Computed values

Formula, Symmetry, System, Functional, Remark, Volume per atom [A^3/atom], lab value
Mo2Au, I4/mmm, under 20 GPa, mBEEF, -, 14.6, -
Rh5Mn, P-3m1, -, SevenNet-l3i5 (machine-learned potential), -, 13.9, -
Y5ScFe2O2, Amm2, -, HSE06, doubtful: the cell isn't fully relaxed, 20.3, -
CH3Cl, Cmc2_1, -, vdW-DF3-opt2, -, 11.2, -
güggenite (MgCu2O3), -, "ε_[100] = +1%, uniaxial", PET-OMAD-S (machine-learned potential), -, 9.9, unstrained MgCu2O3 (Pmmn): volume = 9.94 Å³/atom (diffraction)
YFe2NiGa4, R-3m, -, r2SCAN+rVV10, -, 15.6, -
Cu4Al, P2_13, "(001) biaxial strain, ε = +3%", PET-OMat-S (machine-learned potential), -, 12.8, -
NbCu7, Fm-3m, -, r2SCAN+rVV10, -, 12.5, -
Cd3ZnS2Te2, R3m, +1% biaxial strain in the (0001) plane, PBEsol, -, 28.0, -
Ti2CoCuAl4, R-3m, "(11-20) biaxial strain, ε = -1%", EAM (force field), -, 15.9, -
BaMg2Si2O7, C2/c, "(001) biaxial strain, ε = +4.5%", r2SCAN, -, 14.0, unstrained BaMg2Si2O7 (C2/c): volume = 13.19 Å³/atom (diffraction)
LaCu5, F-43m, -, PBEsol, -, 14.8, -
Ag2O, P4_2/mnm, -, PBEsol, -, 15.3, Ag2O (Pn-3m): volume = 17.98 Å³/atom (diffraction)
C40 VSi2, -, "(11-20) biaxial strain, ε = -0.5%", PBEsol, -, 12.3, unstrained VSi2 (P6422): volume = 12.82 Å³/atom (diffraction)
Ga2AlAs3, Cmc2_1, "Cmc21-ordered, unlike-pair fraction 56%", HSE06, -, 22.9, -
C2Cl4N3P, Cmcm, -2% uniaxial strain along [001], PET-OMat-S+D3(BJ) (machine-learned potential), -, 19.2, -
OsRuRh8, P2/m, "(100) biaxial strain, ε = -1%", PET-OMAD-S (machine-learned potential), -, 13.3, -
In5AlN6, P3m1, -, GFN1-xTB (tight binding), -, 16.5, -
HfNbCoGe2, C2/m, "(001) biaxial strain, ε = +1%", MACE-MPA-0 (machine-learned potential), -, 16.0, -
NaCu7O4, C2/m, -, r2SCAN, -, 13.6, -
PtI3, P321, -, PBEsol, -, 32.8, -
rhombohedral BiAlO3, R3c, +0.5% biaxial strain in the (11-20) plane, HSE06, -, 11.2, -
SnCd5Se5Te, P2/m, under 3 GPa, r2SCAN, -, 23.5, -
BaSrRhH5, Imm2, "ε_[100] = +2.4%, uniaxial", MS2, -, 15.1, -